Computed values

Crystal & Symmetry & Case & Theory & Remark & Result & experimental value \\
\hline
Rb & Im-3m, no. 229 & - & r2SCAN+D3(BJ) & - & density of states within about 0.2 eV of the Fermi level 0.820 states/eV per atom; mean Fermi velocity 8.157 10⁵ m/s & - \\
TaWC2 & Pmm2 & +2% biaxial strain in the (001) plane & revPBE & - & density of states within about 0.2 eV of the Fermi level 0.638 states/eV per atom; mean Fermi velocity 3.616 10⁵ m/s & - \\
TaPt3 & Pm-3m, no. 221 & - & MACE-MPA-0 (machine-learned potential) & - & volume 15.9 Å³/atom & TaPt3 (Pmmn): volume 15.39 Å³/atom (diffraction) \\
PtPdSe2S2 & P-1, no. 2 & uniaxial strain ∥ [001]: -1% & rev-vdW-DF2 & - & longest distance from S to its first shell of neighbours 2.369 Å & - \\
HfNbV2S8 & P2/m & - & LDA & - & mean distance from the S site to its 3 nearest neighbours 2.382 Å & - \\
Pt3NiSi4 & Pmc21, no. 26 & +0.75% (001) biaxial strain & GGA-PBE & - & density of states within about 0.4 eV of the Fermi level 0.289 states/eV per atom; mean in-plane stress, positive in tension 1.832 GPa & - \\
Mg3BiPAs2 & P-6m2, no. 187 & under 1.5 GPa & r²SCAN & without LO-TO splitting & highest zone-center phonon 445 cm-1 & - \\
AlTaO4 & P-4m2 & at 12 GPa & r2SCANh & - & computed smallest direct gap 4.392 eV & - \\
Zn3SSe2 & I-4m2, no. 119 & uniaxial strain ∥ [001]: -2% & MACE-MPA-0 (machine-learned potential) & without LO-TO splitting & highest zone-center phonon 275 cm-1 & - \\
Fe3Co2Pd & P-3m1, no. 164 & - & GGA-PBEsol & - & density of states within about 0.2 eV of the Fermi level 1.063 states/eV per atom; spin polarisation near the Fermi level -74.02 %; largest spin moment on one atom 2.775 μB & - \\
CsMnF3 & Pm-3m & on the lattice of CsTiF3 & GGA-PBEsol & - & largest spin moment on one atom 4.193 μB & unstrained CsMnF3 (Pm-3m): ordered moment 4.77 μB (for Mn, 10 K, neutron powder diffraction) \\
zinc-blende GaAs & F-43m & +6.75% shear strain between [110] and [001] & MACE-MPA-0 (machine-learned potential) & - & lowest optical phonon at the zone centre (negative if imaginary) 242.0 cm⁻¹ & - \\